DFT results

BaCu2Se2 (I4/mmm) | PET-OMAD-S (machine-learned potential) (remark: without LO-TO splitting) | highest Γ-point phonon frequency: 175 cm^-1
delafossite CuAlO2 (R-3m), under 4 GPa pressure | PBEsol (remark: without LO-TO splitting) | highest Γ-point phonon frequency: 772 cm^-1; vs experimental value: CuAlO2 (delafossite, R-3m) at ambient pressure: highest zone-centre phonon = 767 cm⁻¹ (powder, Raman spectroscopy)
B2PSb (R3m) | MACE-MPA-0+D3(BJ) (machine-learned potential) (remark: without LO-TO splitting) | highest Γ-point phonon frequency: 570 cm^-1
1T-SnS2, under 4.5 GPa pressure | PET-OMat-S+D3(BJ) (machine-learned potential) (remark: without LO-TO splitting) | highest Γ-point phonon frequency: 339 cm^-1; vs experimental value: SnS2 (P-3m1) at ambient pressure: highest zone-centre phonon = 339 cm⁻¹ (single crystal, room-temperature far-infrared reflectivity)
SiC (P-6m2), -1.5% biaxial strain in the (0001) plane | GFN1-xTB (tight binding) (remark: doubtful: it relaxed to a cell whose proportions differ from the given one's by over 8%; without LO-TO splitting) | highest Γ-point phonon frequency: 973 cm^-1; vs experimental value: unstrained SiC (3-layer polytype, F-43m): highest zone-centre phonon = 795 cm⁻¹ (Raman)
TiTaNb2C4 (P4/mmm) | r²SCAN (remark: without LO-TO splitting) | highest Γ-point phonon frequency: 604 cm^-1
A15 V3Sn | PBEsol (remark: without LO-TO splitting) | highest Γ-point phonon frequency: 264 cm^-1
cassiterite (SnO2), under 6 GPa pressure | PET-OMAD-S (machine-learned potential) (remark: without LO-TO splitting) | highest Γ-point phonon frequency: 763 cm^-1; vs experimental value: SnO2 (rutile, P42/mnm) at ambient pressure: highest zone-centre phonon = 776 cm⁻¹ (single crystal, B2g, Raman)
fergusonite LaNbO4 (C2/c) | PET-OMAD-S (machine-learned potential) (remark: without LO-TO splitting) | highest Γ-point phonon frequency: 760 cm^-1; vs experimental value: highest zone-centre phonon = 803.4 cm⁻¹ (monoclinic fergusonite, powder, 300 K, Raman spectroscopy)
SrAg2Si2 (I4/mmm) | PBEsol (remark: without LO-TO splitting) | highest Γ-point phonon frequency: 404 cm^-1
CaZn2As2 (P-3m1), under 4 GPa pressure | PBEsol (remark: without LO-TO splitting) | highest Γ-point phonon frequency: 230 cm^-1
rock-salt CaS, under 3 GPa pressure | PET-OMAD-S (machine-learned potential) (remark: without LO-TO splitting) | highest Γ-point phonon frequency: 253 cm^-1; vs experimental value: CaS (Fm-3m) at ambient pressure: highest zone-centre phonon = 232 cm⁻¹ (infrared spectroscopy)
MgRu2 (Fd-3m) | PBEsol (remark: without LO-TO splitting) | highest Γ-point phonon frequency: 339 cm^-1
LiI (Fm-3m) | PBEsol (remark: without LO-TO splitting) | highest Γ-point phonon frequency: 161 cm^-1; vs experimental value: LiI (Fm-3m): highest zone-centre phonon = 144 cm⁻¹ (film, far-infrared transmission)
Zr4CN3 (Pm-3m) | PBEsol (remark: without LO-TO splitting) | highest Γ-point phonon frequency: 548 cm^-1
cubic BAs, under 3 GPa pressure | PBEsol (remark: without LO-TO splitting) | highest Γ-point phonon frequency: 707 cm^-1; vs experimental value: BAs (zinc blende, F-43m) at ambient pressure: highest zone-centre phonon = 697.7 cm⁻¹ (single crystal, Raman spectroscopy)